{"formula": "cobalt monoaluminide", "sg": "P2_13, no. 198", "xc": "EAM (force field)", "remark": "without LO-TO splitting", "highest phonon wavenumber at q = 0 (without LO–TO splitting) [cm^-1]": 332}
{"formula": "Pt2NiGa", "sg": "P4/mmm, no. 123", "case": "+6.75% shear strain between [001] and [100]", "xc": "r2SCAN", "remark": "without LO-TO splitting", "highest phonon wavenumber at q = 0 (without LO–TO splitting) [cm^-1]": 253}
{"formula": "ordered In0.25Ga0.5Al0.25As", "sg": "Cm, no. 8", "xc": "r2SCAN", "remark": "without LO-TO splitting", "highest phonon wavenumber at q = 0 (without LO–TO splitting) [cm^-1]": 357}
{"formula": "boron nitride", "sg": "F-43m, no. 216", "case": "-0.5% uniaxial strain along [111]", "xc": "r2SCAN", "remark": "without LO-TO splitting", "highest phonon wavenumber at q = 0 (without LO–TO splitting) [cm^-1]": 1057, "experiment": "unstrained BN (zinc blende (cubic), F-43m): highest zone-centre phonon 1056 cm⁻¹ (Raman scattering)"}
{"formula": "In3AlP3Sb", "sg": "Pmm2", "case": "+2% biaxial strain in the (100) plane", "xc": "PET-OMat-S+D3(BJ) (machine-learned potential)", "remark": "without LO-TO splitting", "highest phonon wavenumber at q = 0 (without LO–TO splitting) [cm^-1]": 376}
{"formula": "Al3PAsSb", "sg": "Cm, no. 8", "xc": "r2SCAN", "remark": "without LO-TO splitting", "highest phonon wavenumber at q = 0 (without LO–TO splitting) [cm^-1]": 416}
{"formula": "ordered CdBeS1.5Se0.5", "sg": "R3m, no. 160", "case": "-1.5% uniaxial strain along [1-100], other dimensions held", "xc": "PBEsol", "remark": "without LO-TO splitting", "highest phonon wavenumber at q = 0 (without LO–TO splitting) [cm^-1]": 618}
{"formula": "MgAg2GeSSe3", "sg": "Cm", "xc": "PBEsol", "remark": "without LO-TO splitting", "highest phonon wavenumber at q = 0 (without LO–TO splitting) [cm^-1]": 341}
{"formula": "Cu3SbS4", "sg": "P-43m, no. 215", "case": "+2.4% uniaxial strain along [111], other dimensions held", "xc": "PBEsol", "remark": "without LO-TO splitting", "highest phonon wavenumber at q = 0 (without LO–TO splitting) [cm^-1]": 300, "experiment": "Cu3SbS4 (I-42m): highest zone-centre phonon 340 cm⁻¹ (nanostructure, micro-Raman)"}
{"formula": "B19 MoIr", "xc": "MACE-MPA-0 (machine-learned potential)", "remark": "without LO-TO splitting", "highest phonon wavenumber at q = 0 (without LO–TO splitting) [cm^-1]": 193}
{"formula": "InHgBi2P2", "sg": "Pm, no. 6", "case": "on the lattice of InHgBi2As2", "xc": "PET-OMat-S (machine-learned potential)", "remark": "without LO-TO splitting", "highest phonon wavenumber at q = 0 (without LO–TO splitting) [cm^-1]": 209}
{"formula": "tetragonal cuprous mercuric iodide", "xc": "MACE-MPA-0+D3(BJ) (machine-learned potential)", "remark": "without LO-TO splitting", "highest phonon wavenumber at q = 0 (without LO–TO splitting) [cm^-1]": 138}
{"formula": "antiperovskite La3InO", "sg": "Pm-3m", "case": "+1.5% uniaxial strain along [110]", "xc": "SevenNet-l3i5 (machine-learned potential)", "remark": "without LO-TO splitting", "highest phonon wavenumber at q = 0 (without LO–TO splitting) [cm^-1]": 265}
{"formula": "sodium tetrafluoridobromate(III)", "sg": "I-4, no. 82", "xc": "PBEsol", "remark": "without LO-TO splitting", "highest phonon wavenumber at q = 0 (without LO–TO splitting) [cm^-1]": 526}
{"formula": "Ti3Cu", "sg": "Immm, no. 71", "xc": "PET-OMat-S (machine-learned potential)", "remark": "without LO-TO splitting", "highest phonon wavenumber at q = 0 (without LO–TO splitting) [cm^-1]": 274}
{"formula": "9R-BaRuO3", "sg": "R-3m", "xc": "PBEsol", "remark": "without LO-TO splitting", "highest phonon wavenumber at q = 0 (without LO–TO splitting) [cm^-1]": 671, "experiment": "highest zone-centre phonon 625 cm⁻¹ (9-layer polytype, single crystal, 300 K, Raman scattering)"}
{"formula": "Mg2ZnGa5", "sg": "Cmmm, no. 65", "xc": "r2SCAN", "remark": "without LO-TO splitting", "highest phonon wavenumber at q = 0 (without LO–TO splitting) [cm^-1]": 250}
{"formula": "Al2NP", "sg": "R3m, no. 160", "case": "at 5 GPa", "xc": "PBEsol", "remark": "without LO-TO splitting", "highest phonon wavenumber at q = 0 (without LO–TO splitting) [cm^-1]": 667}
{"formula": "Al3BP4", "sg": "Amm2, no. 38", "xc": "r2SCAN", "remark": "without LO-TO splitting", "highest phonon wavenumber at q = 0 (without LO–TO splitting) [cm^-1]": 592}
{"formula": "LaSn2", "sg": "P-3m1, no. 164", "case": "on the lattice of SrSn2", "xc": "SG4", "remark": "without LO-TO splitting", "highest phonon wavenumber at q = 0 (without LO–TO splitting) [cm^-1]": 133}
{"formula": "Sc2Se2Te", "sg": "R-3m, no. 166", "xc": "rVV10", "remark": "without LO-TO splitting", "highest phonon wavenumber at q = 0 (without LO–TO splitting) [cm^-1]": 259}
{"formula": "rhombohedral tetraaluminium tricarbide", "case": "+3.6% shear strain between [0001] and [11-20]", "xc": "PBEsol0", "remark": "without LO-TO splitting", "highest phonon wavenumber at q = 0 (without LO–TO splitting) [cm^-1]": 900, "experiment": "Al4C3 (R-3m): highest zone-centre phonon 864 cm⁻¹ (the highest of six Raman-active modes, at room temperature, by Raman spectroscopy, on a powder)"}
{"formula": "Au2ZnGa2", "sg": "P-3m1, no. 164", "xc": "HSE12s", "remark": "without LO-TO splitting", "highest phonon wavenumber at q = 0 (without LO–TO splitting) [cm^-1]": 225}
{"formula": "Sn2GeSi9", "sg": "P3m1, no. 156", "case": "-1.2% uniaxial strain along [0001]", "xc": "SevenNet-l3i5 (machine-learned potential)", "remark": "without LO-TO splitting", "highest phonon wavenumber at q = 0 (without LO–TO splitting) [cm^-1]": 426}